With SevenNet-l3i5 (machine-learned potential), we obtain for Sc6N5 (C2/m) a polycrystalline shear modulus in the Voigt-Reuss-Hill approximation of 101.2 GPa, a Young's modulus E in the Hill approximation of 251.2 GPa, a νH of 0.241, a longitudinal wave velocity of the polycrystalline aggregate of 8.612 km/s, a S-wave velocity of the polycrystalline material of 5.029 km/s and a Debye temperature from elastic constants of 709.5 K. With DFT (PBEsol), we obtain for PdAgZnIn (F-43m) a C44 of 49.86 GPa and a νH of 0.421. Calculations on CsRbLi2Cd2Te4 (C222) with r2SCAN meta-GGA yield a ΔEf of -1.06 eV/atom. Calculations on a Ru-for-Al substitution in CsCl-type iron monoaluminide (1-in-16 replacement) with DFT (PBEsol) yield a D(E) averaged from about 0.4 eV below to about 0.4 eV above EF of 1.148 states/eV per atom, an electron spin polarization in an energy window around EF of -43.67 % and a maximum site-projected spin moment of 0.774 μB. Calculations on Sn substituting for Mg in MgRhGa (P31m) (1 in 9) with SCAN (remark: doubtful: it includes the strain energy of another functional's geometry) yield a ΔE_sub of 0.42 eV. Calculations on a sheet of cobalt(III) chloride (CoCl3) (R-3) (3-layer slab) with r²SCAN+rVV10 yield an ionization energy of 7.14 eV. Calculations on SnSSe (P63mc) with PBEsol+D3 yield a calculated largest gap near EF of 0.684 eV and a calculated E_gap (HOMO-LUMO) of 0.684 eV. Experimentally, SnSSe (alloy, P-3m1) has a band gap of 1.59 eV (nanostructure, diffuse reflectance). Calculations on a neutral vacant Ti site (next to 3 C and 3 O) in Ti4C3O (R-3m) (supercell size: 32 atoms) with AM05 yield a D(E) averaged from about 0.4 eV below to about 0.4 eV above EF of 0.221 states/eV per atom. Calculations on the (110) Ti4TaAl5 surface (P2/m) (10.3 Å thick film) with r2SCAN meta-GGA yield a D(E) averaged from about 0.2 eV below to about 0.2 eV above EF of 0.841 states/eV per atom. Calculations on a neutral O interstitial in YPd3Se4 (Pm-3n) (32-atom cell) with r2SCAN meta-GGA yield a greatest distance moved by any host atom of 0.054 Å. Calculations on a neutral vacant N site (next to 3 Nb and 3 Y) in YNbN2 (Pnma) (supercell size: 32 atoms, reference: pure elements) with DFT (PBEsol) yield an E_f of 3.22 eV. Calculations on Y3AuZn2 (P4/mmm) with r2SCAN meta-GGA yield a cell parameter a of 3.574 Å, a lattice constant c of 10.67 Å, a D_calc of 7.239 g/cc, a mean nearest-neighbour distance of 3.076 Å and a minimum interatomic distance of 3.059 Å. With MACE-MPA-0 (machine-learned potential), we obtain for a Bi-for-Sb substitution in Ni6SiSb (P4/mmm) (1-in-4 replacement) a ΔE_sub of 1.12 eV. With DFT (PBEsol), we obtain for a Fe-for-Mo substitution (next to 2 S and 4 Se) in a sheet of NbMo3S4Se4 (doped with 16.7% iron) (remark: doubtful: the average over energy may be far from the value at the Fermi level itself, and can even change the other way) a D(E) averaged from about 0.4 eV below to about 0.4 eV above EF of 0.234 states/eV per atom. Calculations on a neutral In vacancy (next to 4 P) in In8P6AsSb (Amm2) (32-atom cell, from the pure elements) with MACE-MPA-0 (machine-learned potential) yield an E_f of 2.62 eV. With PET-OMat-S (machine-learned potential), we obtain for Nb4N3 (Fmmm) a mean atomic volume of 12.2 Å³ per atom.